Calculated properties

According to PET-OMAD-S+D3(BJ) (machine-learned potential), orthorhombic InGaAlAs$_3$ [#44] has a θ$_D$ from the mean sound velocity of 283.2 K. According to LAK, tetragonal Li$_4$OBr$_2$ [#139] (+1.5% uniaxial strain along [110]) has an atomic volume of 15 Å3/atom. According to mBEEF, orthorhombic Al$_4$NAs$_3$ [#38] (+1.5% biaxial strain in the (001) plane, other dimensions held) (remark: doubtful: the average over energy may be far from the value at the Fermi level itself, and can even change the other way) has a near-Fermi-level density of states (DOS, window half-width ≈ 0.2 eV) of 0.059 states/eV per atom. At the DFT (PBEsol) level, orthorhombic NaLiCu$_2$S$_2$ [#44] shows a bulk modulus B$_0$ of 54 GPa. According to Stillinger-Weber (force field), trigonal Zn$_6$SeTe$_5$ [#156] has a bulk modulus B$_0$ of 59 GPa. At the TASK level, cubic KBaSb [#216] shows a m$_e$* of 1.32 mₑ. According to DFT (PBEsol), SrCaMo2O8 [I-4] has a bulk modulus B$_0$ of 76 GPa. According to PET-MAD-S 1.6+D3(BJ) (machine-learned potential), Al4TeSeS2 [R3m] has an enthalpy of formation of -0.8 eV atom⁻¹. According to BLYP, tetragonal Ge$_4$Si [#139] has an enthalpy of formation of 0.5 eV atom⁻¹. According to DFT (PBEsol), rhombohedral MgVN$_2$ [#166] has a stiffness matrix element C13 of 117.3 GPa, a stiffness matrix element C33 of 468.9 GPa, a stiffness matrix element C44 of 151.9 GPa, a ν$_{VRH}$ of 0.209, a polycrystalline P-wave velocity of 9.887 km/s and a v$_t$ (polycrystal) of 5.994 km/s. According to PET-OMAD-S (machine-learned potential), cubic Ba$_2$ZnTeO$_6$ [#225] has a bulk modulus B$_0$ of 126 GPa. When Ba2ZnTeO6 (12-layer polytype, R-3m) is measured, the bulk modulus is 108 GPa (powder, synchrotron X-ray diffraction in a diamond anvil cell with neon). At the DFT (PBEsol) level, cubic SrCaAgP [#216] shows an enthalpy of formation of -0.7 eV atom⁻¹. According to r2SCAN meta-GGA, Te [P3121] (+1% uniaxial strain along [0001], other dimensions held) has a softest optical mode frequency at q = 0 (negative if unstable) of 79.61 cm⁻¹. According to r²SCANh, cubic ScAuGe [#216] (-0.8% uniaxial strain along [111]) has a computed energy gap of 0.6 eV. At the r²SCAN+D3(BJ) level, monoclinic SOI$_2$ [#11] shows an enthalpy of formation of -0.5 eV atom⁻¹. According to MEAM (force field), Ti3Al [P63/mmc] has an atomic volume of 17 Å3/atom. Experimentally, Ti3Al (P63/mmc) has a volume of 16.72 Å³/atom (300 K, diffraction). At the r²SCAN+D3(BJ) level, triclinic TiTeSe$_2$S$_2$ [#2] (+3.6% biaxial strain in the (100) plane, other dimensions held) shows a softest optical mode frequency at q = 0 (negative if unstable) of -78.16 cm⁻¹. At the r2SCAN meta-GGA level, hexagonal Cu$_3$N (copper nitride) [#182] (remark: without LO-TO splitting) shows a maximum zone-center phonon frequency (no LO-TO splitting) of 514 cm⁻¹. Measurements on Cu3N (cubic anti-ReO3, Pm-3m) find a highest zone-centre phonon of 629.1 cm⁻¹ (film, FTIR reflectivity and transmissivity). At the r2SCAN meta-GGA level, rhombohedral WVTe$_4$ [#160] shows a maximum local spin moment of 1.260 μB. At the PET-OMat-S (machine-learned potential) level, hexagonal Pd2Ge [P-62m] (-3% biaxial strain in the (0001) plane, other dimensions held) (remark: without LO-TO splitting) shows a maximum zone-center phonon frequency (no LO-TO splitting) of 265 cm⁻¹. At the HSE06 hybrid DFT level, LaY3 [P-6m2] shows a near-Fermi-level density of states (DOS, window half-width ≈ 0.2 eV) of 1.319 states/eV per atom, a mean Fermi velocity ⟨v$_F$⟩ of 2.921 10⁵ m/s, a polycrystalline shear modulus in the Voigt-Reuss-Hill approximation of 22.60 GPa, a Young's modulus (Voigt–Reuss–Hill average) of 56.30 GPa, a stiffness matrix element C11 of 68.47 GPa and a stiffness matrix element C12 of 27.28 GPa. According to HSE06 hybrid DFT, SiIn [Amm2] (remark: doubtful: it relaxed to a cell whose proportions differ from the given one's by over 8%) has an atomic volume of 21 Å3/atom. At the MS-B86bl level, orthorhombic ruthenium diboride shows an atomic volume of 9 Å3/atom. In experiments on it, the volume is 8.97 Å³/atom (diffraction). At the r²SCAN+D4 level, Li2CaOS [P4/mmm] shows an atomic volume of 14 Å3/atom. According to r2SCAN meta-GGA, YAlO3 [R-3c] (on the lattice of PrAlO3) has a computed minimum direct band gap of 5.639 eV. At the DFT (PBEsol) level, hexagonal Mg$_3$In [#194] (on the lattice of Ti3In) shows a near-Fermi-level density of states (DOS, window half-width ≈ 0.2 eV) of 0.399 states/eV per atom. At the BLYP level, NiCu [I41/amd] shows a computed energy gap of 0.0 eV. According to HSE06 hybrid DFT, ScLa2Y [I-4m2] (remark: without LO-TO splitting) has a maximum zone-center phonon frequency (no LO-TO splitting) of 144 cm⁻¹. According to DFT-LDA, orthorhombic Ir$_2$Pt [#71] has an atomic volume of 14 Å3/atom. At the DFT (PBEsol) level, orthorhombic LaMoN$_3$ [#26] (remark: doubtful: it relaxed to a cell whose proportions differ from the given one's by over 8%) shows an atomic volume of 13 Å3/atom. At the HSE06 hybrid DFT level, monoclinic SnGe$_5$S$_2$Te$_4$ [#8] (+2% uniaxial strain along [100]) shows a computed energy gap of 0.6 eV. At the LDA+SOC level, ZrAl3-type Pd3In [I4/mmm] (+2% uniaxial strain along [001]) shows a near-Fermi-level density of states (DOS, window half-width ≈ 0.2 eV) of 0.465 states/eV per atom.